Simulation summary

When TaS$_2$ (R$\bar{3}$m) is calculated with vdW-DF2, the density of states N(E) averaged over approximately E$_F$ ± 0.2 eV is 0.510 states/eV per atom. When WP(11$\bar{2}$0) (P$\bar{6}$m2) (11.3 Å thick film) is calculated with PBE, the density of states N(E) averaged over approximately E$_F$ ± 0.2 eV is 0.556 states/eV per atom. When Nb$_3$S$_4$(0001) (P6$_3$/m) (8.4 Å thick film) is calculated with r2SCAN+SOC, the density of states N(E) averaged over approximately E$_F$ ± 0.2 eV is 0.625 states/eV per atom. We ran PBEsol on Ru(0001) (8.6 Å thick film) and found that its density of states N(E) averaged over approximately E$_F$ ± 0.2 eV is 1.243 states/eV per atom. When Sn$_2$Si$_3$CGe$_4$(010) (Imm2) (6.0 Å thick film) is calculated with PBE, the density of states N(E) averaged over approximately E$_F$ ± 0.2 eV is 0.402 states/eV per atom. When Pd is calculated with revPBE, the density of states N(E) averaged over approximately E$_F$ ± 0.2 eV is 2.236 states/eV per atom and the ⟨v$_F$⟩ is 2.798 10⁵ m/s. We ran PBE on PtAuSn$_8$ (C222) and found that its density of states N(E) averaged over approximately E$_F$ ± 0.2 eV is 0.414 states/eV per atom. When the (0001) surface of Mn3Ir (P63/mmc) (6.0 Å film) is calculated with PBE (remark: doubtful), the density of states N(E) averaged over approximately E$_F$ ± 0.2 eV is 1.696 states/eV per atom. We ran PBE on MoPt2-type VPt$_2$(001) (16.8 Å thick film) and found that its density of states N(E) averaged over approximately E$_F$ ± 0.2 eV is 1.051 states/eV per atom. We ran r2SCAN on Ta$_2$W$_2$CN$_3$(11$\bar{2}$0) (P3m1) (7.3 Å thick film) and found that its density of states N(E) averaged over approximately E$_F$ ± 0.2 eV is 0.402 states/eV per atom. We ran PBEsol on the (11-20) surface of Co2AsI (P-6m2) (5.4 Å film) and found that its density of states N(E) averaged over approximately E$_F$ ± 0.2 eV is 0.834 states/eV per atom. When Ni$_2$AuSn(001) (Cmcm) (4.3 Å thick film) is calculated with PBE, the density of states N(E) averaged over approximately E$_F$ ± 0.2 eV is 0.745 states/eV per atom. When the (110) surface of Cr2CoAl (F-43m) (8.1 Å film) is calculated with PBE (remark: doubtful), the density of states N(E) averaged over approximately E$_F$ ± 0.2 eV is 1.222 states/eV per atom. When PdNi$_2$(11$\bar{2}$0) (P$\bar{3}$m1) (6.6 Å thick film) is calculated with r2SCAN, the density of states N(E) averaged over approximately E$_F$ ± 0.2 eV is 0.979 states/eV per atom, the spin polarisation in the vicinity of the Fermi level is -66.14 % and the max. atomic spin moment m$_s$ is 0.985 Bohr magnetons. When Fe3Si (Fm-3m) is calculated with LDA, the density of states N(E) averaged over approximately E$_F$ ± 0.2 eV is 1.032 states/eV per atom, the ⟨v$_F$⟩ is 1.709 10⁵ m/s, the spin polarisation in the vicinity of the Fermi level is 28.79 % and the max. atomic spin moment m$_s$ is 2.360 Bohr magnetons. Experiment gives it an ordered moment of 1.35 μB (DO3 ordered, for Fe, polarized neutron diffraction). We ran PBE on the (110) surface of NbS2 (P42/mnm) (8.5 Å film) and found that its density of states N(E) averaged over approximately E$_F$ ± 0.2 eV is 0.671 states/eV per atom.